DFT (r2SCAN) predicts that the (100) surface plane of TiScP [P4/nmm, tetragonal] (film 13.0 angstroms in thickness) has a calculated band gap of 0.00 eV.
Experimentally, bulk PbS0.5Se0.5 (alloy, Fm-3m) has a band gap of 0.33 eV (300 K). DFT-PBEsol predicts that the (110) surface plane of ordered PbS₀.₅Se₀.₅ [I4₁/amd, tetragonal] (film 4.2 angstroms in thickness) has a calculated band gap of 1.64 eV.
HISS predicts that a (010)-cut slab of InPt₅ (ca. 12 Å thick, outermost platinum exchanged for copper) has a calculated band gap of 0.00 eV.
optB88-vdW predicts that CuCd₃Ti₈ [C2/m, monoclinic] has a calculated band gap of 0.00 eV.